Simulation summary

C2 Nb1 Ta3 (space group Pm) was studied in WC (remark: doubtful: it includes the strain energy of another functional's geometry), where its E − E(P2/m ordering) equals -0.748 meV/atom.
Within DFT (PBE), Nb1 Se4 W1 (space group P-6m2) is found to have a density of states N(E) averaged over approximately EF ± 0.2 eV of 0.462 states/eV per atom.
Within DFT (PBE), In2Ge2O7 (indium digermanate) (space group Fd-3m) (-0.5% biaxial strain in the (110) plane) is found to have a strain energy per atom of 0.510 meV/atom and an average in-plane stress (tensile positive) of -1.503 GPa.
Pb2ZrTiO6 (lead zirconate titanate 50/50) (space group P4mm) (-2.4% biaxial strain in the (110) plane) was studied in PET-MAD-S 1.6+D3(BJ) (machine-learned potential), where its strain energy per atom equals 10.93 meV/atom and its average in-plane stress (tensile positive) equals -5.868 GPa.
Li1 O6 Y1 Zr2 (space group Amm2) was studied in DFT (PBEsol), where its calculated energy band gap equals 3.42 eV.
K1 Li1 Nb2 O6 (space group R3m) was studied in LAK (remark: doubtful: it includes the strain energy of another functional's geometry), where its formation energy per atom equals -2.37 eV per atom.
cubic cesium hexaiodozirconate was studied in DFT (PBEsol), where its ρ_calc equals 4.835 g cm⁻³, its mean distance to the closest neighbouring atom equals 3.121 Å, its length of lattice vector a equals 11.54 Å and its average Zr-site bond length (6 nearest neighbors) equals 2.847 Å. When it is measured, a = 11.613 Å (K2PtCl6 type).
Within DFT (PBEsol), Nb1 Si1 W1 (space group P-62m) (remark: without LO-TO splitting) is found to have a highest Γ-point phonon frequency of 487 1/cm.
CsCl-type cobalt monosilicide (space group Pm-3m) was studied in r2SCAN meta-GGA, where its total magnetic moment per atom equals 0.46 μB/atom.
Mo2 Se8 Ta1 W1 (space group Pmm2) (+1.2% biaxial strain in the (010) plane) was studied in optB88-vdW (remark: doubtful), where its density of states N(E) averaged over approximately EF ± 0.4 eV equals 0.266 states/eV per atom.
Within HSE06 hybrid DFT, BaSrTi2O6 (BST 50/50) (space group Pm) is found to have a calculated lowest direct bandgap of 4.061 eV. Experimentally, BaSrTi2O6 (alloy, Pm-3m) has a smallest direct gap of 3.96 eV (film, optical transmittance).
WTi3Si2Ge2 (space group Pm) was studied in PET-OMat-S (machine-learned potential) (remark: without LO-TO splitting), where its highest Γ-point phonon frequency equals 393 1/cm.
C1 Co4 La1 (space group P6/mmm) was studied in DFT (PBE), where its max. atomic spin moment ms equals 1.620 μ_B.
Mg1 O3 Zn2 (space group Imm2) (-2% uniaxial strain along [010]) was studied in DFT (PBE), where its longest Mg bond length in the first coordination shell equals 1.980 Å and its mean lateral strain ε_lat equals 0.677 %.
Within PET-OMat-S (machine-learned potential), Mo3 Ta2 W2 (space group C2/m) is found to have a bulk modulus of 247 GPa.
Ag1 Fe2 Na1 O3 (space group P212121) was studied in PBE+U, where its total magnetic moment per atom equals 0.00 μB/atom.
Ge3 N8 Si3 (space group P-6) (+1% biaxial strain in the (0001) plane) was studied in DFT (PBE), where its minimum optical phonon frequency ω_min at the Γ point (imaginary modes negative) equals 137.7 1/cm.
Th1 Zn2 (space group P6/mmm) was studied in rev-vdW-DF2 (remark: doubtful: it includes the strain energy of another functional's geometry), where its formation energy per atom equals -0.29 eV per atom.
BAl2AsSb2 (space group P3m1) was studied in AM05, where its V/N equals 23.4 Å³/atom.
Within DFT (PBEsol), Ge1 Si1 (space group P63/mmc) is found to have a density of states N(E) averaged over approximately EF ± 0.2 eV of 0.367 states/eV per atom, a ⟨vF⟩ of 11.02 10⁵ m/s, a G_VRH of 28.44 GPa, an E_VRH of 76.45 GPa, a ΔE (vs. P3m1 phase) of 248.2 meV/atom and a ν_VRH of 0.344.
C2 Hf1 Nb1 (space group P4/mmm) (+1.6% biaxial strain in the (100) plane, other dimensions held) was studied in DFT (PBE) (remark: without LO-TO splitting), where its highest Γ-point phonon frequency equals 574 1/cm.
H6 Na2 O10 S1 Se1 (space group P1) was studied in r2SCAN meta-GGA (remark: without LO-TO splitting), where its highest Γ-point phonon frequency equals 3636 1/cm.
K2Na2H4SeS3 (space group Cm) (+6.75% shear strain between [100] and [010]) was studied in DFT (PBE), where its hole eff. mass (directional harmonic avg.) equals 1.064 m₀, its strain energy per atom equals 3.088 meV/atom and its σ_shear equals 0.623 GPa.
MoO2 (molybdenum(IV) oxide) (space group Fm-3m) was studied in LAK, where its total magnetic moment per atom equals 0.67 μB/atom.